First-principles data

Within PBEsol, body-centered cubic niobium is found to have a DOS within ~0.4 eV of E_F of 1.401 states/eV per atom.
The (110) surface of 3C-SiC (F-43m) (7.7 Å film, hydrogen-capped) was studied in PBE, where its IP equals 5.1 eV.
Within PBE+D3(BJ), a freestanding sheet of rhombohedral In2SeS (R3m) (3 layers) is found to have a ⟨d_NN⟩ of 2.593 Å, a vertical height h between the lowest and highest atoms of 21.63 Å and an average layer-to-layer distance of 8.181 Å.
Within PBE, orthorhombic Li4BaNaSi2 (Pmm2) (remark: doubtful) is found to have a DOS within ~0.4 eV of E_F of 0.427 states/eV per atom.
Within TPSS, the (010) surface of diaspore (HAlO2) (7.1 Å film) is found to have an IP of 6.5 eV.
Within MACE-MPA-0 (machine-learned potential), L12 PdCu3(111) surface (Pm-3m) (4.2 Å film) is found to have a surface energy γ of 1.3 J/m².
Within LDA, monoclinic SnSi2CGe2(010) surface (Cm) (3.7 Å film) is found to have a calculated E_g of 0.7 eV.
Within LDA, trigonal rubidium iron molybdate (P-3m1) is found to have a unit-cell edge length a of 5.506 Å, a cell length c of 7.065 Å, a D_calc of 4.130 g cm⁻³, a ⟨d_NN⟩ of 1.856 Å and a shortest interatomic contact of 1.728 Å. Experimentally, it has a = 5.69, c = 7.48 Å.